First-principles data

crystal	symmetry	system	functional	remark	highest-frequency Γ mode without LO–TO splitting [1/cm]	lab value
BaZnGe	P63/mmc	+2.4% biaxial strain in the (0001) plane, other dimensions held	HSEsol	without LO-TO splitting	178	-
La7In	Fm-3m	+3% uniaxial strain along [110]	PBEsol	without LO-TO splitting	100	-
aluminum nitride	R3m	at 5 GPa	r2SCAN	without LO-TO splitting	896	AlN (F-43m): highest zone-centre phonon = 646 cm⁻¹ (film, infrared spectroscopic ellipsometry)
CsRbK2I4	P2/m	at 2 GPa	PBEsol	without LO-TO splitting	142	-
SnGe2Si2	Imm2	-	PET-MAD-S 1.6 (machine-learned potential)	without LO-TO splitting	452	-
Li2TaNbO6	Imm2	-	MACE-MPA-0 (machine-learned potential)	without LO-TO splitting	910	-
SnSiC	P-3m1	-1.5% uniaxial strain along [1-100]	SevenNet-0 (machine-learned potential)	without LO-TO splitting	1215	-
NbTiMoS6	P3m1	-	rVV10	without LO-TO splitting	414	-
Rb2LiIrI6	P-3m1	at 1 GPa	PBEsol	without LO-TO splitting	266	-
Nb2AsP	Pc	+5.4% shear strain between [100] and [010]	r2SCAN	without LO-TO splitting	368	-
FeCu4S4	I-42m	+2% uniaxial strain along [001]	r2SCAN	without LO-TO splitting	365	-
CuZn2Al	Pmmn	-	PET-OMAD-S (machine-learned potential)	doubtful: it relaxed to a cell whose proportions differ from the given one's by over 8%; without LO-TO splitting	276	-
Cs2Cd2SPo2	C2/m	+3% uniaxial strain along [001]	HSE06	without LO-TO splitting	308	-
Pt5Cd	P4/mmm	-	HSE12	without LO-TO splitting	189	-
AuCu2VSe4	P-42m	-	r2SCAN	without LO-TO splitting	331	-
Hf3TaC4	Cmmm	-	PBEsol	without LO-TO splitting	721	-
SrCaPt2Ge6	Amm2	-	PET-OMat-S (machine-learned potential)	without LO-TO splitting	242	-
Hf3Fe2Ni	P4/mmm	+3% uniaxial strain along [100]	r2SCAN	without LO-TO splitting	233	-
Sr5CaAg4In2	C2/m	-	r2SCAN	without LO-TO splitting	163	-
Th2N2Se	P-3m1	+2% uniaxial strain along [1-100]	PBEsol	without LO-TO splitting	488	-
Hg3Zn2Te5	I-4m2	-	PBEsol	without LO-TO splitting	179	-
WPt5	P-62m	+3% uniaxial strain along [1-100]	EAM (force field)	without LO-TO splitting	148	-
SrAg2P	I-4m2	-	PET-OMat-S (machine-learned potential)	without LO-TO splitting	285	-
Ba2MgCdZn2Se6	C2/m	-0.8% biaxial strain in the (010) plane	PBEsol	without LO-TO splitting	252	-